DFT results

## CsInSe2 (I4/mcm, No. 140)
r2SCAN+rVV10 results
remark: the crystal is unstable
energy to give off solid Se: 1.32 eV per Se atom

## CsFeCl4 (I4_1/a, No. 88)
r2SCAN+rVV10 results
largest atomic moment: 3.79 μB
magnetisation: 0.00 T
lead of parallel spins over the best other order: -3 meV per magnetic atom

## Ta3Co2B3Te (C2/m, No. 12)
r2SCAN+rVV10 results
density: 11.35 g/cm³
energy above competing phases: 121 meV/atom
cohesive energy: 6.79 eV/atom
states at Fermi level: 0.48 per eV per atom

## LiCuTe (P6_3mc, No. 186)
r2SCAN+rVV10 results
density: 5.92 g/cm³
energy above competing phases: 34 meV/atom
cohesive energy: 3.34 eV/atom

## Li2CuNbO4 (Cmcm, No. 63), nonmagnetic calculation
r2SCAN meta-GGA results
formation energy: -2.18 eV/atom

## antiperovskite Ca3SbN
diffusion Monte Carlo on cohesion (with LDA's fixed nodes) results
cohesive energy by diffusion Monte Carlo: 3.79 eV per atom

## orthorhombic KCaF3 (Pnma, No. 62)
GGA-PBE results
density: 2.62 g/cm³
energy above competing phases: -18 meV/atom
cohesive energy: 4.71 eV/atom
expt.: KCaF3 (Pnma): density = 2.67 g/cm³ (single crystal, laser host, lightly Yb-doped)

## CsSnI3 (Pnma, No. 62)
r2SCAN+rVV10 results
calculated least direct gap: 2.54 eV

## SiBr2Cl (C2/m, No. 12)
r2SCAN+D4 results
formation energy: -1.01 eV/atom

## β-BBO (BaB2O4)
r2SCAN meta-GGA results
electronic permittivity by r2SCAN: 2.69

## AlSeCl (P21/c)
r2SCAN+rVV10 results
formation energy: -1.35 eV/atom

## EuRh2Si2 (I4/mmm, No. 139)
r2SCAN meta-GGA results
net magnetic moment: 0.00 μB/atom
expt.: saturation moment per atom = 1.4 μB (tetragonal, single crystal, in a saturating field, SQUID magnetisation)

## Co4O3(PO4)2 (P-1, No. 2)
r2SCAN+U results
net magnetic moment: 0.00 μB/atom

## MnBr2 (P-3m1, No. 164)
r2SCAN+rVV10 results
net magnetic moment: 0.83 μB/atom

## CoO (P4_2/mmc, No. 131)
r2SCAN+U results
volume: 11.9 Å³/atom
expt.: CoO (Fm-3m): volume = 9.68 Å³/atom (diffraction)

## Mn2Cr2VSe6 (R-3, No. 148)
r2SCAN meta-GGA results
calculated least direct gap: 0.71 eV

## Gd2ZnSi2 (P4/mbm, No. 127)
r2SCAN meta-GGA results
density: 6.96 g/cm³
cohesive energy: 4.44 eV/atom
states at Fermi level: 0.27 per eV per atom

## stannite Cu2ZnSiSe4
r2SCAN+rVV10 results
net magnetic moment: 0.00 μB/atom

## Mg3BiN (Pm-3m, No. 221)
DD-r2SCANH with spin-orbit coupling results
calculated band gap: 1.04 eV

## Ta2ReOs (Fm-3m)
GGA-PBE results
net magnetic moment: 0.00 μB/atom

## Cd5Te3Se2 (R3m, No. 160)
r2SCAN+D3 results
density: 5.72 g/cm³

## LiTlO2 (I4_1/amd, No. 141)
r2SCANh results
net magnetic moment: 0.00 μB/atom

## TlSnF3 (Cm, No. 8)
GGA-PBEsol results
formation energy: -2.03 eV/atom

## GdIrSi3 (I4mm, No. 107)
r2SCAN meta-GGA results
formation energy: -0.83 eV/atom

## Ca2AuSb (Fm-3m, No. 225)
HSE06 with spin-orbit coupling results
band gap with spin-orbit coupling in HSE06: 0.07 eV
spin splitting at the valence edge in HSE06: 0.000 meV
Rashba coefficient of the valence edge in HSE06: 0.00 eV Å
spin splitting at the conduction edge in HSE06: 0.000 meV
Rashba coefficient of the conduction edge in HSE06: 0.00 eV Å
valley splitting of the valence edge in HSE06: 0.000 meV

## Ti4VSi2B (I4/mcm, No. 140)
r2SCAN meta-GGA results
density: 4.69 g/cm³
energy above competing phases: 87 meV/atom
cohesive energy: 5.56 eV/atom
states at Fermi level: 0.84 per eV per atom

## Lu2HfO4S (Amm2)
r2SCAN meta-GGA results
volume: 13.8 Å³/atom

## Hg3Te2Cl2 (I2_13, No. 199)
r2SCAN with spin-orbit coupling results
spin splitting at the valence edge in r2SCAN: 7 meV
spin splitting at the conduction edge in r2SCAN: 15 meV
valley splitting of the valence edge in r2SCAN: 0.000 meV

## Pr4Co3O10 (I4/mmm, No. 139)
r2SCAN+U results
formation energy: -2.65 eV/atom

## CoFeO(AsO4) (C2/c, No. 15)
r2SCAN+U results
density: 4.72 g/cm³

## BaSn2S4 (Ama2, No. 40)
HSE06 hybrid DFT results
calculated band gap: 2.45 eV

## TiCrAs2 (P-3m1, No. 164)
r2SCAN meta-GGA results
volume: 17.1 Å³/atom